Computed values

## Sc3AlN4 in #65
r²SCAN results
remark: doubtful: it includes the strain energy of another functional's geometry
formation energy per atom: -1.94 eV per atom

## Ba2ZrPbO6 in #123, (110) in-plane biaxial strain of -1%
PBEsol results
remark: doubtful
hole conductivity effective mass (directional harmonic mean): 1.188 m0

## Ta2O5 in #65, (001) in-plane biaxial strain of +1.5%
SCAN results
remark: doubtful
electron band mass: 0.43 m0

## In5GaAlN7 in #160
MACE-MPA-0 (machine-learned potential) results
second-order elastic constant C44: 45.72 GPa

## Ba2FeMoSe6 in #87
MACE-MPA-0 (machine-learned potential) results
mean atomic volume: 26.1 Å3/atom

## InGa3S4 in P3m1
PBE+D3(BJ) results
mean atomic volume: 22.6 Å3/atom

## ScInN2 in #123
HSE06 results
calculated VBM–CBM gap: 1.53 eV

## Pd2Pt6GeSi7 in #6, constrained to the Pd2Ni6GeSi7 lattice
PBEsol results
mean density of states in a window of roughly ±0.4 eV centred on EF: 0.224 states/eV per atom

## SnGeSe4, two-dimensional crystal
PBE results
VBM depth below vacuum: 5.69 eV

## WMoSe4 in #187, (0001) in-plane biaxial strain of -2%
HSE06@PBE results
calculated Eg^dir: 2.168 eV
lab value: unstrained WMoSe4 (alloy, P63/mmc): smallest direct gap = 1.56 eV (optical absorption at room temperature)

## marcasite FeS2 in Pnnm, -1% biaxial strain in the (001) plane
PBE results
longest center-to-vertex distance in the S coordination polyhedron: 2.243 Å
relative change in the (001) interplanar spacing: 0.507 %

## CuCo2Ge2 in Pmma, +0.8% biaxial strain in the (100) plane
MACE-MPA-0 (machine-learned potential) results
mean atomic volume: 13.0 Å3/atom